DFT results

With r2SCAN, of the electrons alone, at long wavelengths, we obtain for Ba₄Ti₃O₁₀ (Fmm2, No. 42) an optical index n of 2.234 and a birefringence δ of 0.058.

With r2SCAN, of the electrons alone, at long wavelengths, we obtain for NaLiPdSe₂ (Cmc2₁, No. 36) an optical index n of 2.791.

Calculations on PbB₂O₂F₄ (P1, No. 1) with r2SCAN, of the electrons alone, at long wavelengths yield an optical index n of 1.622 and a birefringence δ of 0.119.

With PBEsol, of the electrons alone, at long wavelengths, we obtain for NaZr2N3 (Immm) an optical index n of 3.193 and a birefringence δ of 0.460.

Calculations on Li₂ZrS₃ (P1̄, No. 2) with r2SCAN, of the electrons alone, at long wavelengths yield an optical index n of 2.673 and a birefringence δ of 0.382.

With r2SCAN, of the electrons alone, at long wavelengths, we obtain for PdGeS (R3, No. 146) an optical index n of 4.738 and a birefringence δ of 0.209.

With r2SCAN, of the electrons alone, at long wavelengths, we obtain for Rb4Nb3SbO12 (R-3m) an optical index n of 2.314 and a birefringence δ of 0.022.

Calculations on Dion–Jacobson KSr₂Nb₃O₁₀ with r2SCAN, of the electrons alone, at long wavelengths yield an optical index n of 2.041 and a birefringence δ of 0.193.

With r2SCAN, of the electrons alone, at long wavelengths, we obtain for BiPa₂SbO₈ (I4̄m2, No. 119) an optical index n of 2.620 and a birefringence δ of 0.061.

Calculations on potassium metaaluminate (KAlO₂) (I4̄2d, No. 122) with r2SCAN, of the electrons alone, at long wavelengths yield an optical index n of 1.607 and a birefringence δ of 0.006. Experimentally, KAlO2 (cubic, Fd-3m) has a refractive index of 1.603 (single crystal, at 589 nm).

With r2SCAN, of the electrons alone, at long wavelengths, we obtain for elpasolite Cs₂NaBiF₆ (Fm3̄m, No. 225) an optical index n of 1.550 and a birefringence δ of 0.000.

With r2SCAN, of the electrons alone, at long wavelengths, we obtain for CsKNb₂O₆ (R3m, No. 160) an optical index n of 2.141 and a birefringence δ of 0.156.

Calculations on LiCuZnS2 (P3m1) with r2SCAN, of the electrons alone yield an optical index n of 2.489 and a birefringence δ of 0.168.

With r2SCAN, of the electrons alone, at long wavelengths, we obtain for LiScMo₂O₈ (P3̄m1, No. 164) an optical index n of 1.894 and a birefringence δ of 0.127.

Calculations on anhydrous sodium alum (NaAl(SO₄)₂) (C2/m, No. 12) with r2SCAN, of the electrons alone, at long wavelengths yield an optical index n of 1.550 and a birefringence δ of 0.023.

With r2SCAN, of the electrons alone, at long wavelengths, we obtain for Sn3SeS2 (P213) an optical index n of 3.187 and a birefringence δ of 0.000.

With r2SCAN, of the electrons alone, at long wavelengths, we obtain for zinc platinocyanide (ZnPt(CN)₄) (Pccm, No. 49) an optical index n of 1.660 and a birefringence δ of 0.183.

Calculations on Cs₂ZrSCl₄ (P4/mmm, No. 123) with r2SCAN, of the electrons alone, at long wavelengths yield an optical index n of 1.796 and a birefringence δ of 0.436.

With r2SCAN, of the electrons alone, at long wavelengths, we obtain for Pb2CdF6 (Immm) an optical index n of 1.752 and a birefringence δ of 0.009. Experimentally, Pb2CdF6 (alloy, Fm-3m) has a refractive index of 1.7049 (at 632.8 nm, 293 K, prism refractometer).

Calculations on MgBe₂F₆ (C2, No. 5) with r2SCAN, of the electrons alone, at long wavelengths yield an optical index n of 1.316 and a birefringence δ of 0.004.

With r2SCAN, of the electrons alone, at long wavelengths, we obtain for cubic perovskite LiSrF₃ an optical index n of 1.527 and a birefringence δ of 0.000.

With r2SCAN, of the electrons alone, at long wavelengths, we obtain for Sr₆HgRe₁₂O₄₈ (P422, No. 89) an optical index n of 1.596 and a birefringence δ of 0.020.

Calculations on Cs₂ZrAs₂O₆ (P3̄m1, No. 164) with r2SCAN, of the electrons alone, at long wavelengths yield an optical index n of 1.869 and a birefringence δ of 0.199.

With r2SCAN, of the electrons alone, at long wavelengths, we obtain for Rb2LiAlF6 (R-3m) an optical index n of 1.433 and a birefringence δ of 0.003.

Calculations on Na₂GaAlSi₂O₈ (P4̄, No. 81) with r2SCAN, of the electrons alone, at long wavelengths yield an optical index n of 1.547 and a birefringence δ of 0.009.

Calculations on TlBaLaF6 (P-6) with r2SCAN, of the electrons alone, at long wavelengths yield an optical index n of 1.686 and a birefringence δ of 0.022.

With r2SCAN, of the electrons alone, at long wavelengths, we obtain for CsBrF (I4/mmm, No. 139) an optical index n of 1.664 and a birefringence δ of 0.407.

Calculations on bismuth tungsten oxide (Bi₂WO₆) (Pca2₁, No. 29) with r2SCAN, of the electrons alone, at long wavelengths yield an optical index n of 2.385 and a birefringence δ of 0.046.

With r2SCAN, of the electrons alone, at long wavelengths, we obtain for strontium metaniobate (SrNb₂O₆) (P2₁/c, No. 14) an optical index n of 2.172 and a birefringence δ of 0.178.

With r2SCAN, of the electrons alone, at long wavelengths, we obtain for Li₂TiWO₆ (Pc, No. 7) an optical index n of 2.235 and a birefringence δ of 0.243.

With r2SCAN, of the electrons alone, at long wavelengths, we obtain for marcasite-type ruthenium diarsenide (Pnnm, No. 58) an optical index n of 4.446 and a birefringence δ of 0.750.

With r2SCAN, of the electrons alone, at long wavelengths, we obtain for RbNaMg₂F₆ (Pmc2₁, No. 26) an optical index n of 1.418 and a birefringence δ of 0.005.